DFT results

crystal	space group	system	theory	result	lab value
AlB2-type CaGa2	P6/mmm	-	revPBE	enthalpy of formation -0.50 eV atom⁻¹	CaGa2 (P63/mmc): formation enthalpy -116 kJ/mol (give or take 0.05, at 298 K, by liquid-gallium solution calorimetry)
NbTaV2O8	C2/m, #12	-	PBEsol	electronic density of states near the Fermi level (within about 0.4 eV) 0.529 states/eV per atom; spin polarization near E_F 86.51 %; largest atomic spin magnetic moment 1.652 Bohr magnetons	-
In2PSb	R3m, #160	at 4 gigapascals	PBE	cell volume per atom 29.3 A^3/atom	-
CdK4AsP	R3m, #160	-	PET-OMat-S+D3(BJ) (machine-learned potential)	enthalpy of formation -0.37 eV atom⁻¹	-